Calculated properties

BiO4V in C2 by r²SCAN -> magnitude of the V quadrupole coupling constant 1.81 MHz, V NQR frequency ν_NQR (highest line) 0.389 MHz; vs experiment: BiO4V (C2/c): quadrupole coupling = 4.97 MHz (for V, for ⁵¹V, by solid-state nuclear magnetic resonance, on a polycrystal)
MgCu2Zn10 in Fmmm by r²SCAN -> magnitude of the Cu quadrupole coupling constant 13.1 MHz, Cu NQR frequency ν_NQR (highest line) 7.03 MHz
As2Ga2K2O7 in P-3m1 by r²SCAN -> magnitude of the Ga quadrupole coupling constant 14.3 MHz, Ga NQR frequency ν_NQR (highest line) 7.14 MHz, zz component of the As electric-field-gradient tensor in its principal axis system -25.4 ×10²¹ V/m², EFG asymmetry parameter η at the As site 0.00, magnitude of the As quadrupole coupling constant 191 MHz, As NQR frequency ν_NQR (highest line) 95.3 MHz
melilite-type Ca2O7Si2Zn by r²SCAN -> magnitude of the Zn quadrupole coupling constant 3.94 MHz, Zn NQR frequency ν_NQR (highest line) 1.18 MHz, zz component of the Si electric-field-gradient tensor in its principal axis system 3.75 ×10²¹ V/m², EFG asymmetry parameter η at the Si site 0.88
ordered Cs0.25Na0.5Li0.25Cl in Cmcm by r2SCAN+rVV10 -> magnitude of the Na quadrupole coupling constant 0.593 MHz, Na NQR frequency ν_NQR (highest line) 0.297 MHz, zz component of the Li electric-field-gradient tensor in its principal axis system 0.051 ×10²¹ V/m², EFG asymmetry parameter η at the Li site 0.69, magnitude of the Li quadrupole coupling constant 0.049 MHz, Li NQR frequency ν_NQR (highest line) 0.026 MHz
CsNaPRb in P-3m1 by r2SCAN+rVV10 -> magnitude of the Rb quadrupole coupling constant 4.44 MHz, Rb NQR frequency ν_NQR (highest line) 2.22 MHz, zz component of the Na electric-field-gradient tensor in its principal axis system 2.14 ×10²¹ V/m², EFG asymmetry parameter η at the Na site 0.00, magnitude of the Na quadrupole coupling constant 5.39 MHz, Na NQR frequency ν_NQR (highest line) 2.70 MHz
Pd2SbTe2 in C2/m by r²SCAN -> magnitude of the Sb quadrupole coupling constant 284 MHz, Sb NQR frequency ν_NQR (highest line) 78.3 MHz, zz component of the Te electric-field-gradient tensor in its principal axis system -18.7 ×10²¹ V/m², EFG asymmetry parameter η at the Te site 0.64
CuHfInMg in P4mm by r²SCAN -> magnitude of the Hf quadrupole coupling constant 834 MHz, Hf NQR frequency ν_NQR (highest line) 179 MHz, zz component of the Cu electric-field-gradient tensor in its principal axis system 1.04 ×10²¹ V/m², EFG asymmetry parameter η at the Cu site 0.00, magnitude of the Cu quadrupole coupling constant 5.55 MHz, Cu NQR frequency ν_NQR (highest line) 2.77 MHz
Al2Br8Li in C2/m by r2SCAN+rVV10 -> magnitude of the Al quadrupole coupling constant 1.74 MHz, Al NQR frequency ν_NQR (highest line) 0.474 MHz
NbTaZr in I4mm by r²SCAN -> magnitude of the Ta quadrupole coupling constant 1094 MHz, Ta NQR frequency ν_NQR (highest line) 234 MHz, zz component of the Nb electric-field-gradient tensor in its principal axis system 5.69 ×10²¹ V/m², EFG asymmetry parameter η at the Nb site 0.00, magnitude of the Nb quadrupole coupling constant 44.0 MHz, Nb NQR frequency ν_NQR (highest line) 7.34 MHz
F6LiMoNa in C2/c by r2SCAN+U -> magnitude of the Li quadrupole coupling constant 0.068 MHz, Li NQR frequency ν_NQR (highest line) 0.038 MHz, zz component of the Mo electric-field-gradient tensor in its principal axis system -16.0 ×10²¹ V/m², EFG asymmetry parameter η at the Mo site 0.23, magnitude of the Mo quadrupole coupling constant 8.51 MHz, Mo NQR frequency ν_NQR (highest line) 2.53 MHz
CaCrF4 in I4/mcm by r2SCAN+U -> magnitude of the Cr quadrupole coupling constant 1.32 MHz, Cr NQR frequency ν_NQR (highest line) 0.753 MHz, zz component of the F electric-field-gradient tensor in its principal axis system 4.63 ×10²¹ V/m², EFG asymmetry parameter η at the F site 0.50
LuO3V perovskite by r2SCAN+U -> magnitude of the V quadrupole coupling constant 8.29 MHz, V NQR frequency ν_NQR (highest line) 1.74 MHz
ordered SrIn0.5Al0.5 in Amm2 by r²SCAN -> magnitude of the Al quadrupole coupling constant 7.50 MHz, Al NQR frequency ν_NQR (highest line) 2.24 MHz
GePt2SbSr in P2_1/m by r²SCAN -> magnitude of the Ge quadrupole coupling constant 28.6 MHz, Ge NQR frequency ν_NQR (highest line) 4.73 MHz, zz component of the Sb electric-field-gradient tensor in its principal axis system 6.32 ×10²¹ V/m², EFG asymmetry parameter η at the Sb site 0.30, magnitude of the Sb quadrupole coupling constant 83.0 MHz, Sb NQR frequency ν_NQR (highest line) 24.5 MHz
Dy3Ga2Mn3Si in P-62m by r²SCAN -> magnitude of the Ga quadrupole coupling constant 12.3 MHz, Ga NQR frequency ν_NQR (highest line) 6.87 MHz, zz component of the Si electric-field-gradient tensor in its principal axis system -0.81 ×10²¹ V/m², EFG asymmetry parameter η at the Si site 0.34
Ge2PrRu2 in I4/mmm by r²SCAN -> magnitude of the Ge quadrupole coupling constant 39.3 MHz, Ge NQR frequency ν_NQR (highest line) 6.55 MHz
BaO6SbV in P-31c by r²SCAN -> magnitude of the V quadrupole coupling constant 0.715 MHz, V NQR frequency ν_NQR (highest line) 0.153 MHz, zz component of the Sb electric-field-gradient tensor in its principal axis system 0.83 ×10²¹ V/m², EFG asymmetry parameter η at the Sb site 0.00, magnitude of the Sb quadrupole coupling constant 10.9 MHz, Sb NQR frequency ν_NQR (highest line) 3.26 MHz
RbNaTiBr6 in P312 by r2SCAN+rVV10 -> magnitude of the Na quadrupole coupling constant 0.619 MHz, Na NQR frequency ν_NQR (highest line) 0.310 MHz, zz component of the Ti electric-field-gradient tensor in its principal axis system -0.35 ×10²¹ V/m², EFG asymmetry parameter η at the Ti site 0.00, magnitude of the Ti quadrupole coupling constant 2.08 MHz, Ti NQR frequency ν_NQR (highest line) 0.446 MHz
ordered LaNi2Ga1.5Al0.5 in P-4m2 by r²SCAN -> magnitude of the Al quadrupole coupling constant 2.37 MHz, Al NQR frequency ν_NQR (highest line) 0.710 MHz
Ga2MgPd2Ti in P-3m1 by r²SCAN -> magnitude of the Ti quadrupole coupling constant 6.70 MHz, Ti NQR frequency ν_NQR (highest line) 1.44 MHz, zz component of the Pd electric-field-gradient tensor in its principal axis system 9.93 ×10²¹ V/m², EFG asymmetry parameter η at the Pd site 0.00, magnitude of the Pd quadrupole coupling constant 158 MHz, Pd NQR frequency ν_NQR (highest line) 47.5 MHz
F6NaRbTe in P312 by r²SCAN -> magnitude of the Na quadrupole coupling constant 1.21 MHz, Na NQR frequency ν_NQR (highest line) 0.606 MHz, zz component of the Te electric-field-gradient tensor in its principal axis system 1.71 ×10²¹ V/m², EFG asymmetry parameter η at the Te site 0.00, zz component of the F electric-field-gradient tensor in its principal axis system 8.65 ×10²¹ V/m², EFG asymmetry parameter η at the F site 0.04
Ge3Pd6Sr2 in P-62m by r²SCAN -> magnitude of the Ge quadrupole coupling constant 22.3 MHz, Ge NQR frequency ν_NQR (highest line) 3.40 MHz
MoO8TiY2 in I-4 by r²SCAN -> magnitude of the Mo quadrupole coupling constant 5.46 MHz, Mo NQR frequency ν_NQR (highest line) 1.64 MHz